Computed values

Within HSE06, monoclinic Ba2SrMoO6 in C2/m is found to have a calculated minimum direct band gap of 3.66 eV and a calculated band gap in the presence of spin-orbit coupling of 3.52 eV.

Within HSE06, trigonal RbAgAl2Br8 in P-3 is found to have a calculated minimum direct band gap of 4.55 eV and a calculated band gap in the presence of spin-orbit coupling of 4.43 eV.

trigonal RbCaScBr6 in P-31c was studied in HSE06, where its calculated minimum direct band gap equals 4.92 eV and its calculated band gap in the presence of spin-orbit coupling equals 4.84 eV.

Within HSE06, triclinic FeCr2TiO6 in P1 is found to have a calculated minimum direct band gap of 2.19 eV.

Within HSE06, orthorhombic AcMgON in Pca21 is found to have a calculated minimum direct band gap of 2.14 eV, a calculated band gap in the presence of spin-orbit coupling of 1.93 eV and a calculated minimum direct band gap with spin-orbit coupling of 1.95 eV.

Within HSE06, rhombohedral Cs2NaTi3F12 in R-3m is found to have a calculated minimum direct band gap of 3.19 eV.

tetragonal CdMoPoO6 in P-421m was studied in HSE06, where its calculated minimum direct band gap equals 4.32 eV, its calculated band gap in the presence of spin-orbit coupling equals 3.97 eV and its calculated minimum direct band gap with spin-orbit coupling equals 4.16 eV.

orthorhombic SrVO2(SeO3)F in Pbca was studied in HSE06, where its calculated minimum direct band gap equals 4.49 eV and its calculated band gap in the presence of spin-orbit coupling equals 4.49 eV.

trigonal Rb3KNa2Bi2 in P3m1 was studied in HSE06, where its calculated minimum direct band gap equals 0.38 eV and its calculated band gap in the presence of spin-orbit coupling equals 0.00 eV.

monoclinic La2MoSiO8 in P21/c was studied in HSE06, where its calculated minimum direct band gap equals 4.16 eV and its calculated band gap in the presence of spin-orbit coupling equals 4.14 eV.

AgRuO4 in I41/a was studied in HSE06, where its calculated minimum direct band gap equals 0.77 eV.

Within HSE06, triclinic C6H6O3 in P-1 is found to have a calculated minimum direct band gap of 4.07 eV and a calculated band gap in the presence of spin-orbit coupling of 3.83 eV.

triclinic AgC4NH3I in P-1 was studied in HSE06, where its calculated minimum direct band gap equals 2.85 eV, its calculated band gap in the presence of spin-orbit coupling equals 2.43 eV and its calculated minimum direct band gap with spin-orbit coupling equals 2.70 eV. In the lab, AgC4NH3I (P-1) shows an optical gap of 2.92 eV (powder, diffuse reflectance).

monoclinic ZnGeAsP in Cc was studied in HSE06, where its calculated minimum direct band gap equals 1.68 eV and its calculated band gap in the presence of spin-orbit coupling equals 1.58 eV.

cubic LiYPtSn in F-43m was studied in HSE06, where its calculated minimum direct band gap equals 1.63 eV, its calculated band gap in the presence of spin-orbit coupling equals 1.01 eV and its calculated minimum direct band gap with spin-orbit coupling equals 1.53 eV.

rhodonite (MnSiO3) was studied in HSE06, where its calculated minimum direct band gap equals 4.31 eV.

monoclinic SrCr5S8 in Cm was studied in HSE06, where its calculated minimum direct band gap equals 0.29 eV.

Within r²SCAN+U+rVV10, Cs2PbCrBr6 in I4/mmm is found to have a calculated minimum direct band gap of 0.24 eV and a calculated band gap in the presence of spin-orbit coupling of 0.00 eV.

Within HSE06, K2LiReO4 in I-4 is found to have a calculated minimum direct band gap of 3.06 eV, a calculated band gap in the presence of spin-orbit coupling of 2.86 eV and a calculated minimum direct band gap with spin-orbit coupling of 2.94 eV.

Within HSE06, trigonal Ba3YFe2O9 in P3m1 is found to have a calculated minimum direct band gap of 1.38 eV.

Within HSE06, cubic Fr3IrH6 in Fm-3m is found to have a calculated minimum direct band gap of 4.03 eV, a calculated band gap in the presence of spin-orbit coupling of 3.66 eV and a calculated minimum direct band gap with spin-orbit coupling of 3.66 eV.

Within HSE06, orthorhombic LaCuSnS3 in Pnma is found to have a calculated minimum direct band gap of 1.71 eV, a calculated band gap in the presence of spin-orbit coupling of 1.68 eV and a calculated minimum direct band gap with spin-orbit coupling of 1.68 eV.

cubic inverse perovskite Sr3GeO was studied in HSE06, where its calculated minimum direct band gap equals 0.24 eV, its calculated band gap in the presence of spin-orbit coupling equals 0.18 eV and its calculated minimum direct band gap with spin-orbit coupling equals 0.18 eV.

Within HSE06, orthorhombic NiInHfSe3 in Cmcm is found to have a calculated minimum direct band gap of 0.89 eV.